Calculated properties

With HSEsol, we obtain for YNa5O4 in Pbca a theoretical energy gap of 3.88 eV.
Calculations on Au2Pd5Ta in I4/mmm with r2SCAN meta-GGA yield a ρ_calc of 14.60 g/cm3, an energy relative to the most stable decomposition products of -7 meV per atom, a cohesive energy of 4.75 eV/atom and a DOS at the Fermi level of 0.37 per eV per atom.
Calculations on fcc elemental cadmium (NSP calculation) with r2SCAN meta-GGA yield a ρ_calc of 8.60 g/cm3, a cohesive energy of 1.05 eV/atom and a DOS at the Fermi level of 0.342 per eV per atom. In experiments on Cd (P63/mmc), the density is 8.64 g/cm³ (given as specific gravity). In experiments on Cd (hcp, P63/mmc), the cohesive energy is 1.16 eV per atom (0 K).
Calculations on RhAuTe4 in C2/m with r²SCAN+rVV10 yield an elastic shear modulus of 28 GPa and a tensile modulus of 71 GPa.
With r²SCAN+rVV10, we obtain for the (0001) surface of 4Hb-TaS2 in P63/mmc a surface energy of 0.21 J/m^2.
Calculations on TaS5 in P21/m with r²SCAN+rVV10 yield a ρ_calc of 4.41 g/cm3, an energy relative to the most stable decomposition products of 101 meV per atom, a cohesive energy of 4.50 eV/atom and a DOS at the Fermi level of 0.27 per eV per atom.
Calculations on SnB4O7 in Pmn21 with HSE06 hybrid DFT yield a theoretical direct gap Eg^dir of 5.45 eV.
With r2SCAN meta-GGA, we obtain for Zr2GeAs3 in P-4m2 a heat of formation of -0.89 eV/atom.
Calculations on Sn3NiSr in I4mm with r2SCAN meta-GGA yield an average volume per atom of 24.5 Å^3/atom. As measured, it has a volume of 24.44 Å³/atom (diffraction).
With the study of a defect (r²SCAN+rVV10, against HSE06's band edges), we obtain for the point defect Ag_i in InSiAs in Imm2 a defect formation energy (DFE) with EF at the center of the band gap, under defect-favoring growth conditions of 1.73 eV and an interstitial formation energy at mid-gap (elemental reference) of 1.73 eV.
With r²SCAN+rVV10, we obtain for Tl2Te3 in C2/c a net magnetization of 0.00 μB per atom.
Calculations on SnK2Se3 in P-1 with r²SCAN+rVV10 yield a ρ_calc of 3.68 g/cm3, an energy relative to the most stable decomposition products of 7 meV per atom and a cohesive energy of 3.27 eV/atom. In the lab, it shows a density of 3.53 g/cm³ (triclinic, single crystal, calculated from X-ray cell).
Calculations on Ge6SiO8 in F-43m with a search for surface states (r²SCAN) (remark: the crystal distorts in a learned potential) yield a theoretical extent of unoccupied surface states into the band gap of 0.11 eV, a theoretical energy by which filled surface states extend into the bandgap of 0.12 eV and a theoretical total extent of surface states into the band gap of 0.23 eV.
With learned potential, on a structure that it relaxed and DFT didn't, we obtain for the Be3Pd2Ir(110) surface in P4/mmm an adsorption energy of CO predicted by a machine-learned interatomic potential on its own optimized structure, with no DFT optimization of -2.20 eV.
With r2SCAN meta-GGA, we obtain for Sc3Na2Te6 in C2/m a ρ_calc of 4.63 g/cm3, a cohesive energy of 3.86 eV/atom and a DOS at the Fermi level of 0.206 per eV per atom.
Calculations on Sc2NiGe in P21/m with r2SCAN meta-GGA yield an average energy of a set of vacancies of 1.84 eV.